According to r2SCAN meta-GGA, MnFeNi2B4 in Pmm2 has a V/N of 8 Å³ per atom. According to r2SCAN meta-GGA, La6Ga24Sb29 in P-3m1 has a V/N of 30 Å³ per atom. At the DFT (PBEsol) level, Nb2Re3Ta2 in I4/mmm shows a V/N of 16 Å³ per atom. At the r2SCAN meta-GGA level, AgAlCdTe4Zn in I-4 shows a V/N of 31 Å³ per atom. According to r2SCAN+rVV10, NaS2Sn in Fd-3m has a V/N of 21 Å³ per atom. At the r2SCAN meta-GGA level, manganese carbodiimide in P6_3/mmc shows a V/N of 11 Å³ per atom. At the r2SCAN+rVV10 level, PF3 in Pnma shows a V/N of 16 Å³ per atom. According to r2SCAN+rVV10, MoNb2SiTe6 in Pnma has a V/N of 26 Å³ per atom. At the r2SCAN+rVV10 level, Zr2Se3 in R-3 shows a V/N of 23 Å³ per atom. According to r2SCAN meta-GGA, thorium(IV) phosphide in I-43d has a V/N of 23 Å³ per atom. Experiment gives it a volume of 22.72 Å³/atom (diffraction). According to r2SCAN+rVV10, AlBi2Cs3 in P2_1/c has a V/N of 47 Å³ per atom. At the r2SCAN meta-GGA level, FN2Nb2O in Fmmm shows a V/N of 14 Å³ per atom.